When NbSiSe (P4/nmm, tetragonal) is calculated with optB88-vdW, the density of states within about 0.4 eV of the Fermi energy is 0.449 states/eV per atom.
When Mn5Ga (Cmmm, orthorhombic) is calculated with MACE-MPA-0 (machine-learned potential) (remark: doubtful: it relaxed to a cell whose proportions differ from the given one's by over 8%; without LO-TO splitting), the highest-frequency Γ mode without LO–TO splitting is 248 cm-1.
When Li2H4O2BrI (Pmm2) is calculated with PBEsol, the calculated lowest direct bandgap is 3.893 eV.
We ran HSEsol on ordered Sn0.375Si0.625 (R3m, rhombohedral) (under 2 GPa pressure) and found that its calculated lowest direct bandgap is 0.654 eV.
We ran HSE06+D3(BJ) on NbReS3Se (P3m1, trigonal) and found that its formation enthalpy is -0.82 eV/atom.
We ran HISS+SOC on MgBeZn2S4 (P3m1, trigonal) and found that its calculated lowest direct bandgap is 4.507 eV.
When MoNi3Zn2 (P4/mmm, tetragonal) is calculated with r2SCAN, the ρ_calc is 9.285 g/cm^3, the mean distance to the closest neighbouring atom is 2.515 Å, the lattice parameter a is 2.652 Å, the unit-cell parameter c is 10.24 Å and the average distance from the Ni site to its 12 nearest neighbors is 2.575 Å.
We ran PET-OMAD-S (machine-learned potential) on ordered SrSe0.25Te0.75 (Cmmm, orthorhombic) and found that its shear modulus (VRH average) is 22.31 GPa, its VRH Young's modulus is 56.03 GPa, its VRH Poisson's ratio is 0.256, its longitudinal wave velocity of the polycrystalline aggregate is 3.723 km s⁻¹, its speed of sound (shear waves, polycrystal) is 2.133 km s⁻¹ and its Θ_D (elastic) is 217.0 K.
We ran r2SCAN+D3(BJ) on Sn2Ge4SiC (Fmm2) (+0.8% uniaxial strain along [001]) and found that its density of states within about 0.2 eV of the Fermi energy is 0.029 states/eV per atom.
When TiMoCN (P4mm) (on the lattice of TiNbCN) is calculated with r2SCAN, the density of states within about 0.2 eV of the Fermi energy is 0.591 states/eV per atom.
When CrCoNi2 (P4/mmm, tetragonal) is calculated with MS-PBEl, the average volume per atom is 10.9 Å^3/atom.
When CuIn2AsSe2 (I-4m2, tetragonal) is calculated with PBEsol, the average volume per atom is 25.5 Å^3/atom.
We ran PET-OMAD-S (machine-learned potential) on TiRhBi (F-43m) and found that its bulk modulus B is 133 GPa.
We ran PET-MAD-S 1.6 (machine-learned potential) on AgMg2Ga (R3m, rhombohedral) and found that its bulk modulus B is 55 GPa.
We ran PBEsol on CuSnF6 (P-1, triclinic) and found that its average volume per atom is 13.6 Å^3/atom. In experiments on it, the volume is 13.44 Å³/atom (diffraction).
When AlIn3S2Se4 (Cm, monoclinic) is calculated with PET-MAD-S 1.6 (machine-learned potential), the bulk modulus B is 21 GPa.
When Ga3NSb2 (Cm, monoclinic) is calculated with PET-OMAD-S (machine-learned potential), the maximum phonon frequency at Γ (simulation cell) is 578.1 cm-1.
We ran r2SCAN on Hg4MgSe4Te (Imm2) and found that its calculated bandgap energy is 0.00 eV.
We ran MACE-MPA-0 (machine-learned potential) on In3RhGa2 (Immm, orthorhombic) and found that its bulk modulus B is 61 GPa.
We ran PET-MAD-S 1.6 (machine-learned potential) on Cs3TlF4 (R3m) (-2% biaxial strain in the (0001) plane) and found that its average volume per atom is 25.9 Å^3/atom.
When bcc Ta (-1.2% [111] uniaxial strain) is calculated with HISS+SOC, the density of states within about 0.2 eV of the Fermi energy is 1.018 states/eV per atom, the mean Fermi velocity ⟨v_F⟩ is 6.951 10⁵ m/s, the strain energy is 2.076 meV atom⁻¹ and the uniaxial normal stress (compression negative) is -3.282 GPa.
When Zr2Ir3Cd2 (R-3m, rhombohedral) is calculated with HSE06 (remark: without LO-TO splitting), the highest-frequency Γ mode without LO–TO splitting is 204 cm-1.
We ran PBEsol on trigonal BaSi2 (P-3m1) and found that its elastic tensor component C13 is 34.32 GPa, its elastic tensor component C33 is 79.61 GPa, its elastic tensor component C44 is 53.92 GPa, its VRH Poisson's ratio is 0.220, its longitudinal wave velocity of the polycrystalline aggregate is 5.032 km s⁻¹ and its speed of sound (shear waves, polycrystal) is 3.016 km s⁻¹. In experiments on BaSi2 (Pnma), the longitudinal speed of sound is 4.1 km/s (measured sound velocity).
When S (P3221, trigonal) (+3.6% [1-100]/[11-20] shear strain) is calculated with mBJ, the calculated bandgap energy is 3.12 eV. In experiments on unstrained S (Fddd), the band gap is 2.5 eV.